Computed values

DFT-HSE06 predicts that potassium barium oxide (K2BaO2) [C2/c] has a calculated band gap of 2.55 eV.
DFT-HSE06 predicts that rubidium thallium selenide (RbTlSe2) [I-42d] has a calculated band gap of 1.21 eV.
DD-r²SCANH with spin-orbit coupling predicts that lithium silver bismuth oxide (LiAg3Bi2O6) [P6322] has a calculated band gap of 2.43 eV.
GW (G0W0@r²SCAN) gives silicon dioxide (SiO2) [Ama2] (start: r²SCAN) a calculated band gap of 9.68 eV. When SiO2 (phase not stated) is measured, the band gap is 9.0 eV (indirect).
DFT-PBE gives ScSnSe2Br [Pnma] a calculated band gap of 0.95 eV.
DFT-HSE06 predicts that Rh2Sb3P3 [R-3] has a calculated band gap of 0.14 eV.
DFT-r2SCAN gives sodium copper manganese fluoride (Na2CuMnF6) [P21/c] a calculated band gap of 0.09 eV.
DFT-HSE06 gives zinc indium telluride (ZnIn2Te4) [I-4] a calculated band gap of 1.69 eV. In the lab, it shows a band gap of 1.4 eV (indirect, photoconductivity).
r²SCANh predicts that AcMg4P3Te [P3m1] has a calculated band gap of 1.55 eV.
DFT-r2SCAN gives lithium tin selenide (Li2SnSe3) [Cc] a calculated band gap of 1.85 eV.
DFT-r2SCAN predicts that magnesium silicofluoride (MgSiF6) [P21/c] has a calculated band gap of 8.89 eV.
DFT-HSE06 gives silver cadmium fluoride (AgCdF3) [R3c] a calculated band gap of 3.13 eV.
DD-r²SCANH gives NaLi2AlF6 [R3] a calculated band gap of 14.64 eV.
DFT-HSE06 predicts that Tl2PbTeBr2 [I4/mmm] has a calculated band gap of 1.80 eV.
DFT-HSE06 gives La4AsP3 [R-3m] a calculated band gap of 0.09 eV.
HSEsol predicts that AgBe3BSe5 [P1] has a calculated band gap of 3.18 eV.
DFT-HSE06 gives Ba2La2Cu2HgSiO10 [Fmm2] a calculated band gap of 2.11 eV.
HSE06+D3 gives thallium tantalum nitride (TlTaN2) [R-3m] a calculated band gap of 0.54 eV.
DFT-HSE06 gives potassium copper carbide (K3CuC4) [Pbam] a calculated band gap of 3.59 eV.
GW (G0W0@r²SCAN) gives Zr2IBr3 [P-6m2] (start: r²SCAN) a calculated band gap of 0.85 eV.
DFT-PBEsol predicts that tungsten molybdenum technetium nitride (W2Mo2TcN3) [P3m1] has a calculated band gap of 0.00 eV.
DFT-r2SCAN gives lithium iron hydride (Li2FeH4) [I4/mmm] a calculated band gap of 0.75 eV.
DD-r²SCANH with spin-orbit coupling gives hafnium zirconium oxide (HfZr2O6) [C2/c] a calculated band gap of 6.59 eV.
DFT-HSE06 gives Ac2ThO4Br2 [P-3m1] a calculated band gap of 5.37 eV.
r²SCAN+U+rVV10 predicts that FeI3 [C2/m] has a calculated band gap of 1.25 eV.
DD-r²SCANH with spin-orbit coupling gives beta-cuprous mercuric iodide a calculated band gap of 1.74 eV. As measured, Cu2HgI4 (I-42m) has a band gap of 1.96 eV (film, optical measurement).
HSEsol gives matlockite-type strontium fluoride iodide a calculated band gap of 5.46 eV.
DFT-r2SCAN predicts that the Sc-Au-Ga compound Sc3Au4Ga2 [Amm2] has a calculated band gap of 0.00 eV.
r²SCAN+rVV10 predicts that Li2Hg3S4 [Cm] has a calculated band gap of 1.21 eV.
DFT-PBE predicts that U3TiSb5 [P63/mcm] has a calculated band gap of 0.00 eV.
DFT-HSE06 gives Li2HgSBr2 [Cmc21] a calculated band gap of 4.54 eV.
r²SCANh predicts that thallium silver copper fluoride (Tl2AgCuF6) [Fm-3m] has a calculated band gap of 1.56 eV.